Calculated properties

MoW6 [C2/m] (at 3 GPa) was studied in PET-MAD-S 1.6 (machine-learned potential), where its volume equals 15.7 Å³/atom.
Within PBEsol, PdAgSn4 [P4/mmm] is found to have a volume of 23.5 Å³/atom.
Within PET-OMat-S (machine-learned potential), Fe2CoNiB4 [Amm2] is found to have a volume of 7.9 Å³/atom.
Ta3Si5Ge [C2] was studied in r2SCAN, where its volume equals 14.7 Å³/atom.
Mg4Ge3Se5Te2 [R3m] (biaxial ε∥ = -3%, (0001) plane) was studied in HSE06, where its volume equals 21.8 Å³/atom.
Within PBEsol, MnCo3 [P6_3/mmc] (remark: doubtful: it relaxed to a cell whose proportions differ from the given one's by over 8%) is found to have a volume of 10.2 Å³/atom.
Within MS1, B2 NpSe is found to have a volume of 21.6 Å³/atom.
CuNi2AuIn2 [Cmmm] (-1.5% uniaxial strain along [001]) was studied in r2SCAN, where its volume equals 16.9 Å³/atom.
W2Mo2CrN5 [P3m1] (+0.75% [0001] uniaxial strain) was studied in r2SCAN, where its volume equals 9.8 Å³/atom.
Within PET-OMat-S+D3(BJ) (machine-learned potential), MgZnHg4Te6 [Cm] is found to have a volume of 33.5 Å³/atom.
CrPd2Cu [Fmmm] was studied in PBEsol (remark: doubtful: it relaxed to a cell whose proportions differ from the given one's by over 8%), where its volume equals 13.5 Å³/atom.
Within r2SCAN, BaCaMnCoO5 [I4/mmm] (-1% [001] uniaxial strain) is found to have a volume of 12.3 Å³/atom.
ZrO2 [C2/m] was studied in MACE-MPA-0 (machine-learned potential), where its volume equals 15.4 Å³/atom. As measured, ZrO2 (P21/c) has a volume of 11.88 Å³/atom (diffraction).
Ta5Al [C2/m] (pressure: 9 GPa) was studied in r2SCAN, where its volume equals 17.0 Å³/atom.
Pd4Ag5 [C2/m] was studied in PET-MAD-S 1.6 (machine-learned potential), where its volume equals 16.2 Å³/atom.
W2Co3PtNi2 [Pmm2] was studied in PBEsol, where its volume equals 12.0 Å³/atom.
Within rev-vdW-DF2, BClBrI [P2_1/m] (biaxial ε∥ = -0.5%, (010) plane) is found to have a volume of 31.6 Å³/atom.
CrV3P4 [Pm] (+2% biaxial strain in the (001) plane) was studied in r2SCAN, where its volume equals 13.3 Å³/atom.
Within Stillinger-Weber (force field), β-HgS [F-43m] (-3.6% uniaxial strain along [111]) is found to have a volume of 24.8 Å³/atom. In experiments on unstrained HgS (F-43m), the volume is 25.05 Å³/atom (diffraction).
Pb3SnS4 [Pm-3m] was studied in LDA, where its volume equals 25.0 Å³/atom.
Within MACE-MPA-0 (machine-learned potential), MoCo4Al5 [P4/mmm] (biaxial ε∥ = -2%, (100) plane) is found to have a volume of 12.0 Å³/atom.
Within GFN1-xTB (tight binding), Pb3CdSe4 [P4/mmm] (-1.5% [110] uniaxial strain) is found to have a volume of 25.5 Å³/atom.
Within PBEsol, Fe6Co2MnNi [P4mm] is found to have a volume of 10.9 Å³/atom.
B1 CdSe (-0.75% [001] uniaxial strain) was studied in PBEsol, where its volume equals 22.1 Å³/atom. Experimentally, unstrained CdSe (P63mc) has a volume of 28.05 Å³/atom (diffraction).